{"compound": "scandium indium nitride ScInN2", "space_group": "C2/m, No. 12", "method": "r²SCAN", "formation enthalpy [eV per atom]": -1.0}
{"compound": "scandium aluminum nitride Sc3Al2N5", "space_group": "Immm, No. 71", "method": "SCAN", "remark": "doubtful: it includes the strain energy of another functional's geometry", "formation enthalpy [eV per atom]": -1.8}
{"compound": "copper indium aluminum oxide Cu3In2AlO6", "space_group": "C2/m, No. 12", "system": "(100) surface plane, 7.0 Å thick film", "method": "revPBE+D3(BJ)", "E_vac − E_VBM [eV]": 5.4}
{"compound": "tetragonal CsAuI3", "space_group": "I4/mmm", "method": "GGA-PBE", "mean atomic volume [A^3/atom]": 45, "experiment": "volume = 41.49 Å³/atom (297 K, diffraction)"}